With PBE+D3(BJ), we obtain for ZnSnO2 (space group P4mm) a volume per atom of 16.8 Å³ per atom. In experiments on unstrained KMnF3 (perovskite, Pm-3m), the ordered moment is 5.1 μB (for Mn, neutron diffraction). With DFT (PBE), we obtain for KMnF3 (space group Pm-3m) (cell parameters taken from KCuF3) a highest spin moment of any atom of 4.301 Bohr magnetons. With DFT (PBE), we obtain for Hf3ZrO8 (space group P1) (-1.5% biaxial strain in the (001) plane) a volume per atom of 11.1 Å³ per atom. With HSE06@PBE, we obtain for KBrF4 (space group I4/mcm) a theoretical lowest direct bandgap of 5.052 eV. Calculations on TiMoCo2Si2 (space group Pmc21) with DFT-LDA (remark: doubtful: it includes the strain energy of another functional's geometry) yield a formation energy of -0.78 eV/atom. Calculations on TlSbSTe (space group Pmm2) with PET-OMat-S (machine-learned potential) (remark: doubtful: it includes the strain energy of another functional's geometry) yield a formation energy of -0.09 eV/atom. Experiment gives PbSe0.5Te0.5 (alloy, Fm-3m) a band gap of 0.3 eV (300 K, optical gap). With PBE0@PBE, we obtain for ordered PbSe0.5Te0.5 (space group R-3m) a theoretical lowest direct bandgap of 1.339 eV. With DFT (PBEsol), we obtain for a sheet of PdTaNbSe6 (remark: doubtful: it includes the strain energy of another functional's geometry) a formation energy of -0.64 eV/atom. With PBE+U, we obtain for RbVO2F2 (space group Pnma) a volume per atom of 19.9 Å³ per atom. Calculations on AgPrH2 (space group P-3m1) (at 1.5 GPa) with rev-vdW-DF2+U yield a magnetization M of 0.51 μB/atom. With DFT (PBEsol), we obtain for VMo3P4 (space group Pmm2) (remark: doubtful: it includes the strain energy of another functional's geometry) a formation energy of -0.80 eV/atom. Calculations on Pb2CGe (space group P-4m2) with SevenNet-l3i5 (machine-learned potential) yield a G_VRH of 13.67 GPa, an E_Hill of 37.36 GPa, a single-crystal elastic constant C11 of 63.97 GPa, a single-crystal elastic constant C12 of 36.02 GPa, a single-crystal elastic constant C13 of 38.15 GPa and a single-crystal elastic constant C33 of 66.05 GPa. With r2SCAN+rVV10, we obtain for ordered In0.75Ga0.25Se0.75S0.25 (space group P3m1) (+2.4% biaxial strain parallel to (0001), zero out-of-plane strain) a theoretical band gap of 0.52 eV. With DFT (PBEsol), we obtain for Ni4Cu3Sn7 (space group P3m1) a crystallographic density Dx of 7.664 g/cm3, an average nearest-neighbour interatomic distance of 2.659 angstrom, a lattice constant a of 3.566 angstrom, a lattice parameter c of 24.72 angstrom and an average distance from the Sn site to its first coordination shell of 3.215 angstrom. Measurements on unstrained BaFCl (P4/nmm) find a volume of 23.25 Å³/atom (diffraction). With PBE+D3(BJ), we obtain for matlockite-type BaFCl (space group P4/nmm) (biaxially strained by +2.4% in the (001) plane) a volume per atom of 24.0 Å³ per atom. Calculations on IrCoAl2 (space group P4/mmm) (+1% uniaxial strain parallel to [110]) with MACE-MPA-0 (machine-learned potential) yield a volume per atom of 12.7 Å³ per atom. Calculations on ordered GaP0.625As0.375 (space group Pm) with GFN1-xTB (tight binding) yield a lowest optical phonon frequency at Γ (imaginary shown as negative) of 49.74 cm-1. With AM05, we obtain for CaCuAlSb2 (space group P3m1) a density of states within about 0.2 eV of the Fermi energy of 0.107 states/eV per atom. In the lab, RbCdCl3 (Pnma) shows a volume of 26.90 Å³/atom (diffraction). With r2SCAN meta-GGA, we obtain for RbCdCl3 (space group P63mc) a volume per atom of 29.0 Å³ per atom. With mBJ, we obtain for Zn2SiO4-II (biaxially strained by -1.5% in the (001) plane) an orientationally averaged effective hole mass (harmonic average) of 3.640 mₑ. With SevenNet-0 (machine-learned potential), we obtain for Ca2TiBiO6 (space group Fm-3m) a formation energy of -2.29 eV/atom. Calculations on Li6LaYAs4 (space group P2/m) with SevenNet-0+D3(BJ) (machine-learned potential) yield a volume per atom of 17.6 Å³ per atom. Calculations on NbMoCN (space group C2) (biaxially strained by -1% in the (001) plane) with DFT (PBEsol) yield a theoretical band gap of 0.00 eV. In the lab, AlN (F-43m) shows a smallest direct gap of 5.93 eV (film, spectroscopic ellipsometry). Calculations on zinc blende AlN (uniaxial [111] strain of +1.5%, laterally clamped) with GW (G0W0 from PBE) yield a theoretical lowest direct bandgap of 5.387 eV. Calculations on Na2Mn3NbO8 (space group R-3m) with DFT (PBEsol) (remark: not the ground state) yield a formation energy of -1.90 eV/atom. With DFT-LDA, we obtain for ordered ZnSe0.5Te0.5 (space group P3m1) (uniaxial [0001] strain of +3%, laterally clamped) a lowest optical phonon frequency at Γ (imaginary shown as negative) of 47.32 cm-1. With r2SCAN meta-GGA, we obtain for ordered Si2.75Ge0.25N4 (space group P1) (-1% uniaxial strain parallel to [001]) a lattice constant a of 5.658 angstrom, a cell length b of 7.777 angstrom, a lattice parameter c of 7.705 angstrom, a crystallographic density Dx of 3.411 g/cm3, an average nearest-neighbour interatomic distance of 1.728 angstrom and a shortest center-to-vertex distance in the N coordination polyhedron of 1.709 angstrom. Calculations on TiS3 (space group P21/m) (biaxially strained by -1.5% in the (001) plane) with GFN1-xTB (tight binding) (remark: doubtful) yield an E_strain of 3.697 meV atom⁻¹ and an average in-plane stress (tensile positive) of -2.478 GPa. With SevenNet-0 (machine-learned potential), we obtain for Cu2AlGaO4 (space group Imm2) a lowest optical phonon frequency at Γ (imaginary shown as negative) of 52.30 cm-1. Calculations on Cs2TiGe3O9 (space group P63/m) (+1.5% biaxial strain in the (0001) plane) with DFT (PBE) (remark: doubtful) yield an orientationally averaged effective hole mass (harmonic average) of 3.434 mₑ. When AuCu3 (Pm-3m) is measured, the bulk modulus is 152 GPa. With PET-MAD-S 1.6 (machine-learned potential), we obtain for L12 AuCu3 (space group Pm-3m) a bulk modulus B of 131 GPa. Calculations on Sc2InN3 (space group Immm) (-3% uniaxial strain along [010], other dimensions held) with DFT (PBE) yield an average nearest-neighbour interatomic distance of 2.222 angstrom, a shortest center-to-vertex distance in the In coordination polyhedron of 2.225 angstrom and a largest In–ligand distance in the first coordination shell of 2.361 angstrom.